Computed values

In experiments on unstrained C12H12N2Te2 (P-1), the volume is 11.63 Å³/atom (93 K, diffraction).
Task: estimate the rVV10 result for C12H12N2Te2 [P-1] (+2.4% uniaxial strain along [001]).
Answer: mean atomic volume 11.3 Å³ per atom

Task: estimate the r2SCAN meta-GGA result for Cu2HgGeSeTe3 [Cm] (-2.4% biaxial strain in the (001) plane).
Answer: mean atomic volume 26.8 Å³ per atom

Measurements on WN (P-6m2) find a volume of 10.23 Å³/atom (diffraction).
Q: What does r2SCAN-L give for δ-WN?
A: The mean atomic volume is 10.4 Å³ per atom.

Measurements on HgSe (F-43m) find a volume of 28.15 Å³/atom (diffraction).
Task: estimate the GGA-PBEsol result for HgSe [I-43m].
Answer: mean atomic volume 37.1 Å³ per atom